crystal; symmetry; case; theory; remark; result; observed
hexagonal Re2C; P63/mmc, no. 194; -; RPBE; -; D(E) averaged from about 0.4 eV below to about 0.4 eV above EF 0.260 states/eV per atom; -
CuPt-ordered In0.5Al0.5P(11-20) surface; R3m, no. 160; 8.0 Å thin film; AM05; -; E_vac − E_CBM 4.07 eV; -
monoclinic Sn3S2Se4; Cm, no. 8; atomically thin sheet, layer number N = 1; PBE+D3(BJ); doubtful; ionization energy 6.13 eV; -
cubic Cr; Im-3m, no. 229; Ti substitutional (Ti(Cr)), 3.12% Ti doping; PBEsol; -; "lattice parameter a 2.824 Å; average distance from the impurity site to the 8 nearest atoms 2.491 Å; change in average atomic volume 0.962 %"; -
TiW2; Fmmm; (100) surface, 6.3 Å film; PBEsol; -; specific surface energy 3.47 J/m²; -
Ni; Fm-3m; -; PBE; -; "D(E) averaged from about 0.2 eV below to about 0.2 eV above EF 1.548 states/eV per atom; Fermi-surface average of vF 3.026 10⁵ m/s; spin polarization near EF -78.79 %; maximum site-projected spin moment 0.616 μB"; ordered moment = 0.6 μB (for Ni, reduced to saturation at 0 K)
trigonal TiSiC2; P3m1, no. 156; neutral vacancy on the Ti sublattice (V(Ti)) (site 1 of 3), 36-site supercell; PBE; doubtful: the moment doesn't fit the electron count, so bands are partly filled on this k-mesh; "total magnetic moment per cell 0.556 μB; maximum site-projected spin moment 0.168 μB"; -
alpha-quartz SiO2; P3121; (0001) surface, 7.4 Å film; HSE06@PBE; -; calculated smallest direct gap 5.437 eV; bulk SiO2 (P42/mnm): optical gap = 8.75 eV (single crystal, 290 K, optical absorption threshold)
Ge5As3; Pm-3m; neutral As-on-Ge antisite (next to 6 Ge), 32-atom cell; PBEsol; -; D(E) averaged from about 0.4 eV below to about 0.4 eV above EF 0.431 states/eV per atom; -
monoclinic Li4Mg; C2/m, no. 12; -; MEAM (force field); -; softest optical mode frequency at q = 0 (negative if unstable) 181.6 1/cm; -
monoclinic GeSiN2O(100) surface; P21, no. 4; 19.2 Å thin film; PBEsol; -; ionization energy 6.85 eV; -
tetragonal ordered Sn0.5Ge1.5Pb(100) surface; I-4m2, no. 119; 6.7 Å thin film; PBE; -; D(E) averaged from about 0.2 eV below to about 0.2 eV above EF 0.395 states/eV per atom; -
wilkmanite (Ni3Se4); C2/m, no. 12; (001) surface, 15.8 Å thin film; PBEsol; -; calculated Eg 0.00 eV; bulk Ni3Se4 (C2/m): band gap = 0 eV (metallic, no gap)
trigonal SnSi2CGe2(11-20) surface; P3m1, no. 156; 5.7 Å thin film; r2SCAN; doubtful: the cell's symmetry or starting geometry may have kept it from a lower structure; WF 5.01 eV; -
perovskite YTiO3; -; -; PBE; -; "D(E) averaged from about 0.4 eV below to about 0.4 eV above EF 0.382 states/eV per atom; spin polarization near EF 78.00 %; maximum site-projected spin moment 0.633 μB"; ordered moment = 0.753 μB (for Ti, 2 K, neutron powder diffraction)
monoclinic ordered WS1.5Se0.5; Cm, no. 8; -; optB88-vdW; -; cell volume per atom 19.1 A^3/atom; -